Computed values

Task: estimate the PBE+D3(BJ) result for a neutral As vacancy in a sheet of GeAsSe (24-atom cell).
Answer: calculated widest gap near the Fermi level 0.779 eV and calculated gap between filled and empty levels 0.000 eV

Task: estimate the SevenNet-l3i5 (machine-learned potential) result for La2ScAlO6 (R-3, rhombohedral) (remark: without LO-TO splitting).
Answer: top optical phonon 696 cm-1

Q: What does vdW-DF2 give for the (100) surface of IrPtGeSi (Pmn21, orthorhombic) (3.6 Å film)?
A: The work function is 4.9 eV.

Q: What does LDA give for Ga4Se3S (Cm)?
A: The hole mass (harmonic mean over directions) is 0.265 m_e.

Q: What does PBEsol give for a neutral Cu vacancy (site 1 of 2) in TiRhCu2Al8 (P422, tetragonal) (24-atom cell)?
A: The density of states within about 0.4 eV of the Fermi level is 0.506 states/eV per atom.

Task: estimate the LDA result for Sc3InAlN5 (Imm2) (remark: doubtful: it includes the strain energy of another functional's geometry).
Answer: energy of formation -1.8 eV/atom

Task: estimate the MACE-MPA-0 (machine-learned potential) result for Zr4Si5Ge3 (Cm, monoclinic).
Answer: shear modulus (Hill average) 102.8 GPa, Young's modulus (Hill average) 244.3 GPa, highest zone-centre vibration of the computed cell 386.7 cm⁻¹, energy of mixing from ZrGe2 and ZrSi2 in the Cmcm structure 13.14 meV/atom, Poisson's ratio (Hill average) 0.188 and longitudinal speed of sound in a polycrystal 6.780 km/s

Task: estimate the MACE-MPA-0 (machine-learned potential) result for HfSeTe (P3m1) (remark: doubtful: it includes the strain energy of another functional's geometry).
Answer: energy of formation -1.1 eV/atom

Task: estimate the PBE result for a B-for-C substitution in Si2CGe (Pmn21, orthorhombic) (25% B).
Answer: lattice constant a 3.384 Å, lattice constant b 7.228 Å, lattice constant c 5.063 Å, mean distance from the doped site to its 4 nearest neighbours 2.004 Å and change in volume per atom 1.799 %

Task: estimate the PBE result for Mo2Pt3Au3 (P4mm, tetragonal).
Answer: lattice constant a 3.993 Å, lattice constant c 8.265 Å, density 17.23 g/cm³, mean distance to the nearest neighbour 2.790 Å and mean distance from Mo to its 12 nearest neighbours 2.858 Å

Q: What does PBE give for fcc Co?
A: The density of states within about 0.4 eV of the Fermi level is 1.112 states/eV per atom, the spin polarisation near the Fermi level is -65.76 % and the largest spin moment on one atom is 1.645 μB.
As measured, Co (cubic close-packed (fcc), nanocrystalline, Fm-3m) has an ordered moment of 1.8 μB (film, 21.6 nm, for Co, 300 K, SQUID magnetometry).

Task: estimate the HSE06 result for the (11-20) surface of Al2NP (R3m, rhombohedral) (6.9 Å film).
Answer: electron affinity 3.5 eV

Q: What does PBEsol give for the (001) surface of rock-salt ScN (20.1 Å film)?
A: The density of states within about 0.2 eV of the Fermi level is 0.020 states/eV per atom.

Q: What does r²SCAN give for Co3Cu2 (Immm, orthorhombic)?
A: The density of states within about 0.2 eV of the Fermi level is 0.873 states/eV per atom, the spin polarisation near the Fermi level is -66.51 % and the largest spin moment on one atom is 1.900 μB.

Q: What does PBEsol give for the (010) surface of AuAg (Pmmn, orthorhombic) (10.1 Å film)?
A: The mean distance to the nearest neighbour is 2.840 Å, the distance between the film's outermost nuclei is 8.083 Å and the shortest distance between two atoms is 2.830 Å.

Task: estimate the PBEsol result for the (100) surface of HfO2 (P42/nmc) (3.6 Å film).
Answer: electron affinity 2.3 eV
As measured, HfO2 (phase not stated) has an electron affinity of 2.7 eV.

Task: estimate the PBEsol result for TiBiRu2O6 (R3).
Answer: volume 12 Å³/atom

Task: estimate the PBE result for the (110) surface of MoN (I4/mmm, tetragonal) (4.0 Å film) (remark: doubtful: it includes the strain energy of another functional's geometry).
Answer: surface energy 1.4 J/m2

Q: What does r²SCAN give for the (001) surface of NiSi (Pmmn, orthorhombic) (9.4 Å film)?
A: The surface energy is 2.0 J/m2.

Task: estimate the GFN1-xTB (tight binding) result for Al5InP3As3 (P1).
Answer: bulk modulus 60 GPa

Q: What does PBEsol+D3(BJ) give for Hg3BiSbS2Cl8 (Cm, monoclinic) (remark: doubtful: it includes the strain energy of another functional's geometry)?
A: The energy of mixing from Hg3Bi2S2Cl8 and Hg3Sb2S2Cl8 in the C2/m structure is -0.083 meV/atom.

Q: What does LDA give for the (110) surface of Li2ClF (P4/mmm) (21.2 Å film)?
A: The surface energy is -0.2 J/m2.

Q: What does PBE+D3(BJ) give for In2AlGaSe2Te2 (Pm, monoclinic) (remark: doubtful: the gap is so narrow that the bands may be inverted)?
A: The mean electron mass is 0.07 m_e.

Task: estimate the PBE result for the (11-20) surface of Cd5S3SeTe (R3m) (4.2 Å film).
Answer: calculated smallest direct gap 2.347 eV